Calculated properties

| formula | space group | case | functional | remark | result | measured |
|---|---|---|---|---|---|---|
| AuCuIn | Cmcm | (001) surface, 4.5 Å film | DFT (PBE) | - | mean distance to the nearest neighbour 2.725 Å; distance between the film's outermost nuclei 2.645 Å; shortest distance between two atoms 2.622 Å | - |
| niobium diselenide | - | atomically thin sheet, +2.4% in-plane biaxial strain | DFT (PBE) | - | work function 5.60 eV | - |
| PdZnAl | - | (110) film, about 8 Å thick, with Ga for the outermost Zn | DFT (PBEsol) | - | theoretical band gap 0.00 eV | - |
| SnSb2S2Te2 | R-3m | Ag substituting for Sn, 14.3% Ag | DFT (PBEsol) | - | density of states within about 0.4 eV of the Fermi level 0.302 states/eV per atom | - |
| (100)-oriented InNi2Sb surface | No. 31 | 3.8 Å thick layer | DFT (PBEsol) | - | density of states within about 0.2 eV of the Fermi level 0.745 states/eV per atom | - |
| (010)-oriented V2Nb3N5 surface | No. 38 | 14.3 Å thick layer | DFT (PBE) | - | work function 3.89 eV | - |
| ordered W0.5Mo0.5Se1.5Te0.5 | No. 156 | arsenic substituting for tellurium, 1 in every 4 substituted | DFT (PBE) | doubtful: it includes the strain energy of another functional's geometry | substitution energy 0.51 eV | - |
| spinel magnesium scandium sulfide | - | neutral sulfur vacancy, 28-atom host supercell | PBE0 | - | theoretical widest gap near the Fermi level 1.550 eV; theoretical gap between filled and empty levels 1.516 eV | undoped MgSc2S4 (Fd-3m): band gap 3.0 eV (powder, 300 K, optical) |